Calculated properties

compound; space group; case; expt.; method; remark; result
FeTi4(PO4)6; P-1, no. 2; at 300 kelvin; -; r2SCAN+U; -; "κL 2.3 W/(m·K); isotopically pure lattice thermal conductivity 2.3 W/(m·K); lattice thermal conductivity at a grain size of 100 nm 2.0 W/(m·K); thermal diffusivity due to phonons 1.1 mm²/s; volumetric heat capacity at constant volume 2.12 MJ/(m³ K); heat-capacity-weighted mean anharmonic linewidth relative to frequency (%) 3.3"
bismuth diselenide (BiSe2); C2/m, no. 12; -; -; r2SCAN and r2SCAN+rVV10; -; static k value 41.6
TaNbO5; Cc, no. 9; hole carriers; -; r2SCAN+SOC; -; "Seebeck coefficient (1e+18 cm⁻³ doping, 900 K) 822 μV/K; Seebeck coefficient (1e+19 cm⁻³ doping, 900 K) 624 μV/K; Seebeck coefficient (1e+20 cm⁻³ doping, 900 K) 426 μV/K; Seebeck coefficient (1e+21 cm⁻³ doping, 900 K) 233 μV/K"
ordered Cd0.8Zn0.2Te; R3m, no. 160; electrons in the conduction band; -; r2SCAN+SOC; -; "Seebeck coefficient (1e+18 cm⁻³ doping, 300 K) -204 μV/K; Seebeck coefficient (1e+19 cm⁻³ doping, 300 K) -68 μV/K; Seebeck coefficient (1e+20 cm⁻³ doping, 300 K) -19 μV/K"
potassium diselenide (K2Se2); P-62m, no. 189; -; -; r2SCAN+rVV10 and r2SCAN; -; "highest longitudinal piezoelectric constant e 0.03 C m⁻²; maximum longitudinal piezoelectric coefficient d33* 1.9 pC/N; largest shear piezoelectric strain coefficient 3.7 pC/N; hydrostatic charge coefficient dh (absolute value) 0.0 pC/N; largest longitudinal piezoelectric voltage constant 45.1 mV m/N; largest electromechanical coupling k_t² 0.1 %"
NbP; I41md; electrons; -; HSE06+SOC; -; "Seebeck coefficient (1e+18 cm⁻³ doping, 900 K) -9 μV/K; Seebeck coefficient (1e+19 cm⁻³ doping, 900 K) -11 μV/K; Seebeck coefficient (1e+20 cm⁻³ doping, 900 K) -34 μV/K; Seebeck coefficient (1e+21 cm⁻³ doping, 900 K) -95 μV/K"
Bi2IrO6; Pc, no. 7; -; -; r2SCAN; may be too low, without LO-TO splitting; phonon cutoff frequency 720 cm^-1
BaYCuTe3; Cmcm, no. 63; -; -; r2SCAN+rVV10 and r2SCAN; -; "Fröhlich polaron constant α of conduction electrons 1.22; e⁻ polaron binding energy 22 meV; electron polaron mass 0.64 m_e; Fröhlich electron-phonon coupling parameter for holes 1.07; polaron binding energy for holes 20 meV; polaronic hole mass 0.45 m_e"
Fe15Co; Pm-3m, no. 221; -; -; PBEsol; -; "current-weighted MFP at room temperature 9.0 nm; current polarization (j_maj − j_min)/(j_maj + j_min) 10 %"
Ba3B6O11F2; P21; electrons; -; r2SCAN+SOC; -; "Seebeck coefficient (1e+18 cm⁻³ doping, 600 K) -535 μV/K; Seebeck coefficient (1e+19 cm⁻³ doping, 600 K) -338 μV/K; Seebeck coefficient (1e+20 cm⁻³ doping, 600 K) -156 μV/K; Seebeck coefficient (1e+21 cm⁻³ doping, 600 K) -45 μV/K"
CaMg5Bi4; P-3m1, no. 164; -; -; HSE06+SOC; -; "300 K thermoelectric power (TEP) without doping -61 μV/K; 600 K thermoelectric power (TEP) without doping -74 μV/K; 900 K thermoelectric power (TEP) without doping -76 μV/K"
MgGa2Se4; R-3m; at 300 K; -; r2SCAN+rVV10; -; "κL 8.7 W/(m·K); isotopically pure lattice thermal conductivity 9.0 W/(m·K); lattice thermal conductivity at a grain size of 100 nm 5.3 W/(m·K); thermal diffusivity due to phonons 5.4 mm²/s; volumetric heat capacity at constant volume 1.62 MJ/(m³ K); heat-capacity-weighted mean anharmonic linewidth relative to frequency (%) 1.2"
Mg3WN4; Pmn21, no. 31; -; -; r2SCAN; -; "ν of the strongest IR band 719 cm^-1; band strength A of the most intense IR absorption 1785 km/mol; total IR intensity 7505 km/mol; frequency of the highest polar LO mode 917 cm^-1"
Ba2GeAs2; P21/c, no. 14; -; -; r2SCAN+rVV10; -; "phonon cutoff frequency 284 cm^-1; ωLO,max at Γ 284 cm^-1; DOS-weighted average phonon frequency ωav 119 cm^-1; TD derived from the average phonon frequency 229 K; maximum phonon gap width Δω_max 41 cm^-1; zero-point energy (ZPE) 22.2 meV per atom"
Al2GeTe4; I-4; -; -; r2SCAN and r2SCAN+rVV10; signs depend on the cell's orientation; "electronic contribution to the Pockels coefficient r51 -0.91 pm/V; electronic contribution to the Pockels coefficient r41 0.17 pm/V; electronic contribution to the Pockels coefficient r13 -0.74 pm/V; electronic contribution to the Pockels coefficient r63 0.14 pm/V"
Cu2C5NH4SBr; Pc; -; -; r2SCAN; -; "highest longitudinal piezoelectric constant e 0.12 C m⁻²; maximum longitudinal piezoelectric coefficient d33* 3.8 pC/N; largest shear piezoelectric strain coefficient 7.6 pC/N; hydrostatic charge coefficient dh (absolute value) 0.6 pC/N; largest longitudinal piezoelectric voltage constant 80.2 mV m/N; largest electromechanical coupling k_t² 0.6 %"
Cu2OCl2; Fddd, no. 70; -; volume 17.32 Å³/atom (293 K, diffraction); r2SCAN; -; average volume per atom 17.6 Å³/atom
Ca2CrN3; P-1, no. 2; electrons in the conduction band; -; HSE06+SOC; -; "Seebeck coefficient (1e+18 cm⁻³ doping, 600 K) -694 μV/K; Seebeck coefficient (1e+19 cm⁻³ doping, 600 K) -496 μV/K; Seebeck coefficient (1e+20 cm⁻³ doping, 600 K) -302 μV/K; Seebeck coefficient (1e+21 cm⁻³ doping, 600 K) -133 μV/K"
InSbSe; Cm, no. 8; at 300 kelvin; -; r2SCAN+rVV10; -; "median group velocity of heat-carrying phonons along the direction of highest thermal conductivity 1.3 km/s; median lifetime of heat-carrying phonons along the direction of highest thermal conductivity 24 ps"
Y3IrO6; R-3, no. 148; -; -; r2SCAN; -; "phonon cutoff frequency 652 cm^-1; ωLO,max at Γ 647 cm^-1; DOS-weighted average phonon frequency ωav 330 cm^-1; TD derived from the average phonon frequency 633 K; maximum phonon gap width Δω_max 18 cm^-1; zero-point energy (ZPE) 61.4 meV per atom"
CaYAgTe3; Pnma; -; -; r2SCAN+rVV10; -; "vibrational free energy at 50 K 19 meV per atom; vibrational free energy at 100 K 12 meV per atom; vibrational free energy at 200 K -16 meV per atom; vibrational free energy at 298 K -56 meV per atom; vibrational free energy at 600 K -222 meV per atom; vibrational free energy at 1000 K -503 meV per atom"
rubidium tetraiodozincate (Rb2ZnI4); P21/m, no. 11; -; -; r2SCAN and r2SCAN+rVV10; has imaginary modes; "optical dielectric constant 3.24; optical refractive index 1.80; Δn 0.025; sub-bandgap reflectance 0.082; αe 30.1 Å³ per formula unit; frequency of the highest polar LO mode 198 cm^-1"
epsilon-gallium selenide; -; -; -; r2SCAN+rVV10; -; "percent a-axis strain at 1% volumetric strain 0.14; percent c-axis strain at 1% volumetric strain 0.71"
AgSn2As3; Cc, no. 9; hole carriers; -; r2SCAN+SOC; The undoped crystal's own electrons and holes change the coefficient by 10 μV/K or more up to 10¹⁹ per cm³ at 300 K, up to 10²⁰ at 600 K and up to 10²⁰ at 900 K, and the second set's often at heavier doping and lower temperature too. Those values, of which some even have their sign reversed, hang on the overlap, and on giving electrons and holes the same relaxation time. r2SCAN can close a real gap. HSE06 gives these bands a gap of 0.04 eV; "Seebeck coefficient (1e+18 cm⁻³ doping, 600 K) -24 μV/K; Seebeck coefficient (1e+19 cm⁻³ doping, 600 K) -3 μV/K; Seebeck coefficient (1e+20 cm⁻³ doping, 600 K) 97 μV/K; Seebeck coefficient (1e+21 cm⁻³ doping, 600 K) 51 μV/K"